As measured, Sb4Se3S3 (alloy, Pnma) has a band gap of 1.33 eV (nanostructure, optical absorption).
Q: What does r2SCAN+rVV10 give for Sb4Se3S3 (space group Pmc2_1, orthorhombic)?
A: The calculated band-gap energy is 1.35 eV.

Task: estimate the DFT (r2SCAN) result for intermetallic Ti3Pd2 (space group I4/mmm, tetragonal).
Answer: V/N 15.8 Å³/atom

Task: estimate the DFT (r2SCAN) result for Al2(SeO4)3 (space group R-3, rhombohedral).
Answer: elastic shear modulus 43 GPa and E-modulus 103 GPa

Task: estimate the G0W0 with the Bethe-Salpeter equation (from r2SCAN) result for indium aluminum oxide (InAlO3) (space group P6_3/mmc, hexagonal) (remark: estimated for the indirect exciton, with the direct one at 4.95 eV).
Answer: calculated optical band gap (G0W0-BSE) 4.52 eV

Task: estimate the r2SCAN with independent particles and HSE06's gap result for Al4SiC4 (space group Pnma, orthorhombic) (gap: HSE06, wavelength: 589, thickness: 500).
Answer: variation of the optical absorption onset with polarisation 0.24 eV, linear absorption coefficient at a wavelength of 589 nm 0.00 per μm, maximum theoretical power conversion efficiency (PCE) of a solar absorber layer 500 nm thick 3.0 % and IPA optical dielectric constant 6.75

Task: estimate the the RPA on formation and cohesion (on r2SCAN's orbitals) result for LaNiIn4 (space group Cmcm) (remark: from fcc In).
Answer: RPA formation energy -0.45 eV atom⁻¹

Task: estimate the hybrid DFT (HSE06) result for Tl3PmS3 (space group P21/m) (remark: 4f levels left out).
Answer: calculated band-gap energy 1.67 eV

Task: estimate the DFT (r2SCAN) result for the (105) surface of praseodymium manganese silicide (PrMn2Si2) (space group I4/mmm, tetragonal).
Answer: surface formation energy 1.44 J/m2

Task: estimate the DD-r2SCANH result for Mg2SiO4 (space group P-3m1, trigonal).
Answer: offset of the lowest direct gap above the band gap computed with DD-r²SCANH 0.00 eV

Task: estimate the derived from r2SCAN and from AFQMC on cohesion (with the RPA's size correction) result for zircon-type YAsO4.
Answer: cohesive energy per unit volume (AFQMC) 0.4401 eV/Å³

Task: estimate the r2SCAN+U result for niobium vanadium oxide (Nb4VO12) (space group P1, triclinic).
Answer: ΔE_f -2.85 eV atom⁻¹

Q: What does DFT (r2SCAN) give for a (311)-oriented intermetallic AcPt4Hg surface (space group F-43m, cubic)?
A: The surface formation energy is 1.39 J/m2.

Task: estimate the DFT (r2SCAN) result for intermetallic Na2Li (space group P4/nmm, tetragonal).
Answer: ΔE_f 0.02 eV atom⁻¹

Q: What does r2SCAN+rVV10 give for Zn2SiO5 (space group Imm2, orthorhombic)?
A: The bulk modulus K is 103 GPa.

Task: estimate the DFT (r2SCAN) result for intermetallic CoIr5 (space group Cmmm, orthorhombic).
Answer: V/N 13.8 Å³/atom

Q: What does a fit to the RPA's screening (on r2SCAN's bands) give for thallium samarium sulfide (TlSmS2) (space group R-3m, rhombohedral)?
A: The reciprocal screening length is 1.22 Å⁻¹.